Formula  Symmetry  Case  measured  Theory  Remark  Result
NbTi2C2Si  P-6m2, no. 187  -  -  r2SCAN meta-GGA  -  D_calc 5.407 g/cc; average nearest-neighbor distance 2.236 Å; cell parameter a 3.107 Å; lattice constant c 17.69 Å; average distance from the Nb site to its 3 nearest neighbors 2.175 Å
In4AlAs5  R3m  +4.5% shear strain between [0001] and [1-100]  -  DFT (PBEsol)  -  elastic strain energy 4.109 meV/atom; τ_shear 1.066 GPa
Ge5Si3  P3m1, no. 156  -  -  HSE06 hybrid DFT  -  calculated Eg (direct) 0.886 eV
TiVN2  Pmm2  -  -  DFT (PBEsol)  without LO-TO splitting  highest-frequency Γ mode without LO–TO splitting 614 1/cm
Pb2F2ClBr  P4mm  +3% uniaxial strain along [100], other dimensions held  -  r2SCAN meta-GGA  -  one-third of the trace of the high-frequency dielectric tensor 4.360; mean long-wavelength refractive index 2.088
SnHfS2Se2  P2/m, no. 10  -  -  rev-vdW-DF2  -  formation energy -0.91 eV per atom
cubic BaSnO3  Pm-3m, no. 221  uniaxial strain ∥ [110]: +0.75%  unstrained BaSnO3 (Pm-3m): volume = 13.87 Å³/atom (diffraction)  rigid-ion Morse (force field)  -  volume 14.1 Å³/atom
cubic GeTe  Fm-3m  -  GeTe (rhombohedral, R3m): bulk modulus = 38.7 GPa (ceramic, 300 K, derived from ultrasonic sound velocities)  DFT (PBE)  -  bulk modulus K 49 GPa
C  Fmmm, no. 69  uniaxial strain ∥ [100]: -1%  unstrained C (Fmmm): volume = 8.74 Å³/atom (diffraction)  GFN1-xTB (tight binding)  -  volume 8.5 Å³/atom
ScInN2  R-3m, no. 166  uniaxial strain ∥ [0001]: +1.5%  -  PBEsol0  -  calculated Eg (direct) 3.957 eV
CoPd3  P63/mmc  at 4 GPa  -  MACE-MPA-0 (machine-learned potential)  -  volume 14.2 Å³/atom
t-ZrO2  -  -  -  BLYP  doubtful  reciprocal of the direction-averaged inverse hole effective mass 1.565 m₀
InGa2Al3N6  Cm  at 16 GPa  -  DFT (PBE)  doubtful  reciprocal of the direction-averaged inverse hole effective mass 0.794 m₀
ScInO3  R32, no. 155  biaxially strained by -1.5% in the (0001) plane  -  RPBE  -  elastic strain energy 5.575 meV/atom; ⟨σ∥⟩ (tension positive) -4.597 GPa
Ca2TiPtO6  C2/m  -  -  DFT (PBEsol)  -  calculated band gap 1.14 eV
BaCaTi2O6  Imm2, no. 44  biaxially strained by +1% in the (001) plane  -  DFT (PBEsol)  -  volume 12.4 Å³/atom
GaSc2N3  P-3m1, no. 164  -  -  DFT (PBE)  -  lowest zone-center optical phonon frequency (negative if imaginary) 108.7 1/cm
FeTaP2I2  P-6m2  +0.8% biaxial strain in the (0001) plane  -  vdW-DF-cx  -  magnetic moment 0.22 Bohr magnetons per atom
Ga4Se3Te3  P2/m, no. 10  -  -  PBE+D3(BJ)  -  formation energy -0.31 eV per atom
CdZnO2  P-4m2, no. 115  biaxially strained by -1.2% in the (001) plane  -  DFT-LDA  -  lowest zone-center optical phonon frequency (negative if imaginary) 87.55 1/cm
Sn2GeSi  R3m, no. 160  at 1 GPa  -  PET-OMAD-S (machine-learned potential)  without LO-TO splitting  highest-frequency Γ mode without LO–TO splitting 362 1/cm
BaPdF4  I4/mcm  -  -  r2SCAN0  -  calculated Eg (direct) 4.713 eV
TiSiC2  R3m, no. 160  -  -  PET-OMat-S (machine-learned potential)  without LO-TO splitting  highest-frequency Γ mode without LO–TO splitting 733 1/cm
Li4ZrS3O  Cmc21, no. 36  uniaxial strain ∥ [100]: +1.6%  -  DFT (PBE)  -  volume 17.9 Å³/atom
PbS  P63/mmc  -  PbS (Fm-3m): volume = 26.15 Å³/atom (diffraction)  PBEsol+U  -  volume 31.4 Å³/atom
TiTaRuCu  F-43m, no. 216  biaxially strained by -1.6% in the (001) plane  -  PET-OMAD-S (machine-learned potential)  -  elastic strain energy -1.120 meV/atom; ⟨σ∥⟩ (tension positive) 0.783 GPa
NaLiCrF5  P-1, no. 2  -  -  PBE+U  -  magnetic moment 0.38 Bohr magnetons per atom
HfZr3Si4  Pm, no. 6  shear strain of +3.6% between the [100] and [010] directions  -  MS2  -  N(E) within ~0.2 eV of EF 0.240 states/eV per atom
Ga2SeS  P-6m2  -  -  HSE06@PBE  -  calculated Eg (direct) 1.825 eV
MoSTe  -  2D sheet, +1% uniaxial strain along the shortest lattice vector  -  DFT (PBE)  -  elastic strain energy 0.911 meV/atom; uniaxial stress (tension positive) 0.949 N/m
NbZrC2  R-3m  -  -  DFT-LDA  -  N(E) within ~0.2 eV of EF 0.322 states/eV per atom; Fermi-surface average of vF 6.221 10⁵ m/s
Al4HfTiO10  Amm2, no. 38  biaxially strained by +2.4% in the (001) plane  -  r2SCAN meta-GGA  -  volume 10.9 Å³/atom